DFT results

the C3 Ge2 Si5(100) surface (space group C2, No. 5) (film thickness 15.3 Å) was studied in LAK, where its computed minimum vertical band gap equals 0.696 eV.
Al3 As2 P1 (space group I$\bar{4}$m2, No. 119) was studied in r2SCAN, where its computed minimum vertical band gap equals 2.180 eV.
α-cristobalite SiO2 (space group P43212) was studied in PBEsol, where its computed minimum vertical band gap equals 5.637 eV. Experiment gives SiO2 (P42/mnm) an optical gap of 8.75 eV (single crystal, 290 K, optical absorption threshold).
the Al2 N3 Y1(110) surface (space group Cmc2$_1$, No. 36) (film thickness 15.0 Å) was studied in HSE06@PBE, where its computed minimum vertical band gap equals 3.169 eV.
An atomically thin sheet of ordered W$_{0.5}$Mo$_{0.5}$O$_3$ (space group Pmc2$_1$, No. 26) (layer count 1) was studied in r2SCAN, where its computed minimum vertical band gap equals 2.479 eV.
the La1 O4 Ta1(010) surface (space group P2/c, No. 13) (film thickness 17.0 Å) was studied in HSE06@PBE, where its computed minimum vertical band gap equals 6.036 eV.
Within HSE06@PBE, the ordered Ga$_{0.5}$Al$_{0.5}$As(010) surface (space group Cm, No. 8) (film thickness 4.0 Å) is found to have a computed minimum vertical band gap of 2.690 eV.
Within PBEsol, the F1 Mg1 N1 Zn1(11$\bar{2}$0) surface (space group P$\bar{6}$m2, No. 187) (film thickness 7.0 Å) is found to have a computed minimum vertical band gap of 1.586 eV.